According to DD-r2SCANH with spin-orbit coupling, La3CuSiS7 [P63] has a calculated Eg of 2.96 eV.

According to GW (G₀W₀@r2SCAN), Au₄I₃Cl [Cmm2, orthorhombic] (start: r²SCAN) has a calculated Eg of 2.46 eV.

According to vdW-DF3-opt2, LaSbSe [Pnma, orthorhombic] has a calculated Eg of 0.22 eV.

According to hybrid DFT (HSE06), B₈Se₁₂S₃I₆ [P6₃/m, hexagonal] has a calculated Eg of 2.14 eV.

According to hybrid DFT (HSE06), Sr₃I₆Br₂ [C2/m, monoclinic] has a calculated Eg of 3.05 eV.

At the hybrid DFT (HSE06) level, HfGaCu₃Se₄ [P4̄3m, cubic] shows a calculated Eg of 2.10 eV.

According to DFT (r2SCAN), Lu2HfO4S [Amm2] has a calculated Eg of 3.94 eV.

At the DFT (r2SCAN) level, PdNiBaAs₂ [I4/mmm, tetragonal] shows a calculated Eg of 0.00 eV.

According to r2SCANh, lonsdaleite (C) [P6₃/mmc, hexagonal] has a calculated Eg of 4.24 eV. Experimentally, C (diamond II, Fd-3m) has a band gap of 5.47 eV.

At the hybrid DFT (HSE06) level, Ba₃La₂Al₂O₁₁ [I4/mmm, tetragonal] shows a calculated Eg of 3.61 eV.

According to DFT (r2SCAN), Pb₂KCsF₆ [Fm3̄m, cubic] has a calculated Eg of 3.29 eV.

At the hybrid DFT (HSE06) level, AuTlTe₂ [P2/m, monoclinic] shows a calculated Eg of 0.00 eV.

At the DFT (r2SCAN) level, IrFeGe [F4̄3m, cubic] shows a calculated Eg of 0.00 eV.

According to DFT (r2SCAN), TlOsY₂ [P4/mmm, tetragonal] has a calculated Eg of 0.00 eV.

At the an optimally tuned hybrid with spin-orbit coupling level, RbCu2I3 [Cmcm] shows a calculated Eg of 4.80 eV.

According to hybrid DFT (HSE06), Mg₃GeS₄ [Cmmm, orthorhombic] has a calculated Eg of 2.27 eV.

According to DFT (r2SCAN), Zn₂Mn₂KAs₃ [R3̄m, rhombohedral] has a calculated Eg of 0.82 eV.

According to hybrid DFT (HSE06), TlCN [P4/nmm, tetragonal] has a calculated Eg of 2.45 eV.

According to hybrid DFT (HSE06), AuRb [Fm3̄m, cubic] has a calculated Eg of 2.56 eV.

According to DFT (r2SCAN), TaAgF₉ [P1, triclinic] has a calculated Eg of 1.28 eV.

At the hybrid DFT (HSE06) level, Mg₂CaN₂ [P3̄m1, trigonal] shows a calculated Eg of 3.28 eV. Measurements on it find a band gap of 3.2 eV (trigonal P-3m1, powder, 300 K, diffuse reflectance).

According to hybrid DFT (HSE06), CsVF3 [P63/mmc] has a calculated Eg of 3.64 eV.

According to r2SCAN+U, Ni₂Ag₅Sb₂O₁₀ [C2/m, monoclinic] has a calculated Eg of 0.61 eV.

According to r2SCAN+rVV10, PdSCl₂ [P1̄, triclinic] has a calculated Eg of 1.58 eV.

According to r2SCAN+rVV10, IrBiS [P2₁3, cubic] has a calculated Eg of 0.98 eV.

According to r2SCAN+U+rVV10, CrFeO₄Br [Imm2, orthorhombic] has a calculated Eg of 1.30 eV.

At the r2SCAN+rVV10 level, BaNiC2 [Cmcm] shows a calculated Eg of 0.00 eV.

At the hybrid DFT (HSE06) level, R-Nb₂O₅ [C2/m, monoclinic] shows a calculated Eg of 3.73 eV. As measured, Nb2O5 (U3O8 type) has a band gap of 3.3 eV.

At the DFT (r2SCAN) level, CaFe3Tc4O12 [Im-3] shows a calculated Eg of 0.43 eV.

According to hybrid DFT (HSE06), ScAsO₄ [P4/nbm, tetragonal] has a calculated Eg of 4.97 eV.

According to hybrid DFT (HSE06), Cs3YF6 [Fm-3m] has a calculated Eg of 7.81 eV.

At the hybrid DFT (HSE06) level, Ca₃Na₂Sb₄ [P2₁/c, monoclinic] shows a calculated Eg of 1.04 eV.